AgCuB<sub>2</sub>Se<sub>4</sub> in P-1; HSE06; average DOS within approximately ±0.4 eV of the Fermi level: 0.079 states/eV per atom
PbSn<sub>2</sub>Si in P3m1, at p = 3 GPa; r2SCAN+SOC; volume per atom: 30.6 Å³ per atom
Sc2TeSe in P-6m2, +1.5% uniaxial strain along [0001]; r2SCAN; calculated E<sub>g</sub>: 0.00 eV
InAuY<sub>2</sub> in P4/mmm; r2SCAN+rVV10+SOC; volume per atom: 24.4 Å³ per atom
MnRh2Al3 in P4/mmm, +1% biaxial strain in the (110) plane; r2SCAN; average DOS within approximately ±0.2 eV of the Fermi level: 0.274 states/eV per atom; spin polarisation near the Fermi level: -2.87 %; maximum local spin moment: 3.062 μB; strain energy per atom: 2.549 meV atom⁻¹; avg. in-plane stress (+ = tension): 2.879 GPa
Ga<sub>2</sub>ZnS<sub>4</sub> in P-42m; HSE06; softest optical mode frequency at q = 0 (negative if unstable): 99.10 1/cm
RbCdClBr2 in P21/m, +1.5% biaxial strain in the (001) plane; r2SCAN; strain energy per atom: 0.984 meV atom⁻¹; avg. in-plane stress (+ = tension): 0.314 GPa
TiSi2C3 in P3m1; r2SCAN (remark: without LO-TO splitting); highest phonon wavenumber at q = 0 (without LO–TO splitting): 834 1/cm
CaMn2NP in Cmcm; mBEEF (remark: doubtful: it includes the strain energy of another functional's geometry); E<sub>f</sub>: -0.66 eV atom⁻¹
ErYC<sub>4</sub> in Cmmm, constrained to the LaYC<sub>4</sub> lattice; HSE06; calculated E<sub>g</sub>: 0.00 eV
AgRbC<sub>2</sub> in P4/mmm; vdW-DF2; softest optical mode frequency at q = 0 (negative if unstable): 42.02 1/cm
TiGeSi in Imm2; LDA; average DOS within approximately ±0.2 eV of the Fermi level: 0.499 states/eV per atom; average Fermi velocity: 5.790 10⁵ m/s
In3As2S in P-3m1; r2SCAN; E<sub>f</sub>: -0.35 eV atom⁻¹
MgSrSb in I4/mmm, constrained to the CaMgSb lattice; HSE06; calculated E<sub>g</sub>: 0.00 eV
Zn<sub>2</sub>AgSc in Fm-3m; HSE06; calculated E<sub>g</sub>: 0.00 eV
PbSnCaTe<sub>3</sub> in Imm2; r2SCAN+SOC; effective mass of electrons: 0.13 mₑ
Zn<sub>2</sub>HfMg in Fm-3m; PBEsol; elastic constant C<sub>44</sub>: 70.68 GPa; Drude plasma energy ħω_p averaged over directions: 4.279 eV; ρ<sub>0λ</sub> averaged over transport directions: 18.74 10⁻¹⁶ Ω m²; VRH Poisson's ratio: 0.262; polycrystalline longitudinal elastic wave velocity v<sub>l</sub>: 4.457 km/s; S-wave velocity of the polycrystalline material: 2.531 km/s
GaKS<sub>2</sub> in I4/mcm; vdW-DF; calculated E<sub>g</sub>: 2.99 eV
Cd<sub>4</sub>ZnS<sub>2</sub>Se<sub>3</sub> in R3m, (0001) in-plane biaxial strain of +2%, no out-of-plane cell relaxation; PET-OMAD-S (machine-learned potential); softest optical mode frequency at q = 0 (negative if unstable): 26.60 1/cm
Zn3GaAlSe6 in R3m; r2SCAN; volume per atom: 22.8 Å³ per atom
W<sub>2</sub>Ti<sub>2</sub>CN in I-4m2; PBEsol (remark: without LO-TO splitting); highest phonon wavenumber at q = 0 (without LO–TO splitting): 707 1/cm
delta-Al<sub>3</sub>Pd<sub>2</sub>; r2SCAN; cell length a: 4.211 Å; c: 5.176 Å; density ρ: 6.139 g/cm³; avg. NN distance r<sub>NN</sub>: 2.536 Å; shortest Pd nearest-neighbour distance: 2.529 Å; first-shell Pd bond distance (max.): 2.925 Å; vs experiment: a = 4.219, c = 5.161 Å (D5_13), density = 6.132 g/cm³ (X-ray)
Co<sub>2</sub>LuGe<sub>2</sub> in I4/mmm, [001] axis strained uniaxially by -3%; HISS (remark: without LO-TO splitting); highest phonon wavenumber at q = 0 (without LO–TO splitting): 341 1/cm
RuWV<sub>4</sub> in Cmmm, -3% (001) biaxial strain; r2SCAN; volume per atom: 13.1 Å³ per atom
Ga<sub>3</sub>Fe<sub>2</sub> in P-3m1; PBEsol; S-wave velocity of the polycrystalline material: 2.870 km/s; Debye temperature from elastic constants: 393.7 K
SnNa<sub>2</sub>F<sub>6</sub> in P-31m; r2SCAN; calculated smallest valence-to-conduction band gap at the same k-point: 6.343 eV
Al2CO in I-42d, +1% uniaxial strain along [100]; mBJ; calculated E<sub>g</sub>: 2.94 eV
In5GaAs2Bi4 in C2, on the lattice of In5GaAs2Sb4; r2SCAN (remark: without LO-TO splitting); highest phonon wavenumber at q = 0 (without LO–TO splitting): 226 1/cm
W<sub>2</sub>HfC<sub>2</sub> in R-3m; PET-MAD-S 1.6 (machine-learned potential); elastic constant C<sub>44</sub>: 172.2 GPa; VRH Poisson's ratio: 0.278; polycrystalline longitudinal elastic wave velocity v<sub>l</sub>: 5.487 km/s; S-wave velocity of the polycrystalline material: 3.041 km/s; Debye temperature from elastic constants: 436.8 K
AlLi<sub>5</sub>O<sub>4</sub> in P2/m; PBEsol; volume per atom: 7.8 Å³ per atom; vs experiment: AlLi5O4 (Pmmn): volume = 9.36 Å³/atom (diffraction)
rock-salt GaN; GFN1-xTB (tight binding); volume per atom: 11.0 Å³ per atom; vs experiment: GaN (P63mc): volume = 11.52 Å³/atom (diffraction)
Sn2In2STe4 in P-3m1; rVV10; average DOS within approximately ±0.2 eV of the Fermi level: 0.219 states/eV per atom